Computed values

MgZn4S5 (R3m) | MACE-MPA-0 (machine-learned potential) | average volume per atom 20.8 Å³ per atom
cubic strontium titanium oxide (Pm-3m, cubic), under uniaxial strain of -1% in the [001] direction | DFT-PBEsol | calculated band-gap energy 1.80 eV; vs experiment: unstrained SrTiO3 (cubic perovskite, Pm-3m): band gap = 3.2 eV
VTaTiC3 (P3m1, trigonal) | PET-OMat-S (machine-learned potential) | elastic tensor component C44 203.9 GPa | νH 0.225 | aggregate compressional wave velocity VP 7.795 km/s | transverse acoustic velocity vT in polycrystalline form 4.644 km/s | Debye characteristic temperature from elastic data 706.5 K
LiMg2Zn (Fm-3m) | PBE+D3 | average volume per atom 17.5 Å³ per atom
zinc-blende GaP (F-43m) | DFT-PBE | average volume per atom 21.0 Å³ per atom; vs experiment: volume = 20.24 Å³/atom (diffraction)
Hf3SiO8 (Immm, orthorhombic), Imm2 configuration | DFT-HSE06 | calculated band-gap energy 4.40 eV
Mn2Ir3Pt3B2 (P4mm, tetragonal) | DFT-PBE | enthalpy of formation -0.09 eV/atom
VCoSi (F-43m, cubic) | DFT-PBE | enthalpy of formation -0.55 eV/atom
rhombohedral chromium(III) bromide, under uniaxial strain of -1% in the [1-100] direction | rev-vdW-DF2 | ⟨ε⊥⟩ 0.221 %
rutile nickel difluoride (P4_2/mnm, tetragonal), +1.6% strain along [110], no Poisson relaxation | PBEsol+U | net magnetization 0.00 μB per atom
ZnGe2HfO5 (P3m1) | rVV10 | calculated band-gap energy 0.24 eV
Ga5AlN6 (P3m1, trigonal), (0001) plane strained biaxially by +1.2% | HSE06@PBE | calculated band-gap energy 3.36 eV